First-principles data

[HSE03] marcasite-type ruthenium ditelluride in Pnnm: theoretical lowest direct bandgap = 1.691 eV
[B3PW91] B5N2P2As in I-4m2, at 5 GPa: theoretical lowest direct bandgap = 1.543 eV
[r2SCAN] rutile-type zirconia, at 8 GPa: theoretical lowest direct bandgap = 4.215 eV [expt.: ZrO2 (monoclinic, P21/c) at ambient pressure: smallest direct gap 5.3 eV (electron energy loss spectroscopy)]
[HSE06] Cs2CdS2 in Ibam, (010) plane strained biaxially by +0.8%: theoretical lowest direct bandgap = 3.273 eV
[HSE06] tin monosulfide (SnS) in Pnma, uniaxial strain ε = -1.2% along [001]: theoretical lowest direct bandgap = 1.143 eV [expt.: unstrained SnS (alpha-SnS, orthorhombic Pnma): smallest direct gap 1.3 eV (single crystal, 300 K, spectroscopic ellipsometry)]
[v2-sregTM] CsCdP in P-6m2: theoretical lowest direct bandgap = 0.469 eV
[PBEsol0] Ruddlesden-Popper Ba2SnO4 in I4/mmm, +1.5% shear strain between [001] and [100]: theoretical lowest direct bandgap = 5.740 eV, total energy per atom referenced to zero strain = 0.515 meV per atom, shear component of the stress tensor = 0.693 GPa
[PBEsol] Cu2CdSiS2Se2 in Fmm2, at 0.5 GPa: theoretical lowest direct bandgap = 0.756 eV
[HSE12] AuAlSiSe4 in I-4: theoretical lowest direct bandgap = 2.914 eV, hole conductivity effective mass (directional harmonic mean) = 0.913 m_e, isotropic shear modulus μ (Hill approximation) = 23.92 GPa, Young's modulus (Voigt–Reuss–Hill average) = 60.11 GPa, elastic stiffness coefficient c11 = 60.86 GPa, elastic stiffness coefficient c12 = 26.53 GPa
[HSE06] silver arsenate (Ag3AsO4) in P-43n, (001) plane strained biaxially by +2%: theoretical lowest direct bandgap = 1.365 eV [expt.: unstrained Ag3AsO4 (P-43n): band gap 1.55 eV (powder, diffuse reflectance)]
[HSE06] Al3As2Sb in I-4m2, +2.25% biaxial strain in the (110) plane: theoretical lowest direct bandgap = 1.682 eV
[MS-B86bl] LiNbRhIn in F-43m: theoretical lowest direct bandgap = 1.086 eV
[optB88-vdW] Y5InN6 in P2/m, (010) plane strained biaxially by +1.6%: theoretical lowest direct bandgap = 0.650 eV
[DD-r²SCANH] RbSnAlF6 in P1, lattice fixed to that of CsSnAlF6: theoretical lowest direct bandgap = 8.608 eV
[HSE06] InGaAlN3 in Cm, (010) plane strained biaxially by -0.8%: theoretical lowest direct bandgap = 2.551 eV
[r2SCAN] LuScAu2O6 in P2/m: theoretical lowest direct bandgap = 0.833 eV